DFT results

When Hf2Ir (space group P4/mmm) is calculated with HSE06, the calculated E_gap is 0.00 eV.

We ran r²SCAN+rVV10 on MoSeTe (space group R3m, No. 160) (+1.5% equibiaxial strain in (0001)) and found that its E_strained − E_unstrained is 5.502 meV/atom and its average in-plane normal stress (+ tensile, − compressive) is 2.603 GPa.

We ran HISS on HfNbTi2N4 (space group Cmmm) (remark: doubtful: the k-mesh, or the interpolation on it, may be too coarse) and found that its electronic density of states near the Fermi level (within about 0.2 eV) is 0.355 states/eV per atom.

We ran r²SCAN+SOC on the barium tantalum niobium oxide BaTaNbO₆ (space group Cm, No. 8) (+1.5% strain along the [001] axis, no transverse cell relaxation) and found that its E_strained − E_unstrained is 1.465 meV/atom and its longitudinal stress in uniaxial tension (+) or compression (−) is 1.940 GPa.

We ran LDA on MgAgSb (space group F-43m) and found that its electronic density of states near the Fermi level (within about 0.4 eV) is 0.153 states/eV per atom.

When Br₂Li₄O (space group I4/mmm, No. 139) is calculated with HSE06, the calculated smallest direct gap is 6.183 eV.

When the lanthanum gold zinc germanide LaAu₂ZnGe (space group I4̄m2, No. 119) is calculated with r²SCAN, the crystal density is 10.62 g cm⁻³, the ⟨d_NN⟩ is 2.743 angstrom, the cell parameter a is 4.423 angstrom, the unit-cell edge length c is 10.72 angstrom and the avg. NN distance at the Ge site (4 neighbors) is 2.576 angstrom.

When the lithium zinc tin sulfide Li₂ZnSnS₄ (space group I4̄2m, No. 121) is calculated with PBEsol, the directionally averaged long-wavelength refractive index is 2.300.

When TaZrC2 (space group Pmmn) (on the lattice of TaNbC2) is calculated with r²SCAN, the electronic density of states near the Fermi level (within about 0.2 eV) is 0.246 states/eV per atom.

We ran SOGGA on ordered Cd₀.₄Zn₀.₆Te (space group I4̄m2, No. 119) (strained +2.4% in shear between [100] and [001]) and found that its E_strained − E_unstrained is 1.355 meV/atom and its τ_shear is 0.601 GPa.

When MoN (molybdenum mononitride) (space group P6₃/mmc, No. 194) (-2.4% equibiaxial strain in (101̄0)) is calculated with PBEsol, the mean atomic volume is 9.5 Å^3/atom. In experiments on unstrained MoN (P63mc), the volume is 10.01 Å³/atom (diffraction).

When Cd₄Se₂SnTe₃ (space group R3m, No. 160) is calculated with HISS, the electronic density of states near the Fermi level (within about 0.2 eV) is 0.115 states/eV per atom.